With PBE, we obtain for MnZn4S5 (P3m1) (-0.8% biaxial strain in the (11-20) plane) a CBM effective mass of 2.37 m_e. Calculations on AgInAsCl (P3m1) (+2% biaxial strain in the (0001) plane) with BLYP yield a calculated E$_{g}$ of 0.00 eV. Calculations on lead selenide (P6$_{3}$/mmc) with GFN1-xTB (tight binding) yield an atomic volume of 26.2 Å^3/atom. As measured, PbSe (Fm-3m) has a volume of 28.45 Å³/atom (120 K, diffraction). With r²SCAN, we obtain for a two-dimensional (2D) nanosheet of Sn$_{2}$GeCdO$_{4}$ a lowest ω$_{opt}$(Γ) (< 0 if imaginary) of -192.9 cm⁻¹. Calculations on Ga$_{2}$AlB$_{3}$N$_{6}$ (R3) (at 6 GPa) with rev-vdW-DF2 yield a relative volume change of -12.93 %. Calculations on a two-dimensional (2D) nanosheet of titanium diselenide with r²SCAN (remark: doubtful) yield a work function Φ of 5.43 eV. With r²SCAN, we obtain for AgFeVO$_{4}$ (Imma) a magnetic moment of 0.57 μB per atom. With PBE+D3(BJ), we obtain for TlGaSSe (P3m1) (remark: doubtful: the gap is so narrow that the bands may be inverted) a CBM effective mass of 0.07 m_e.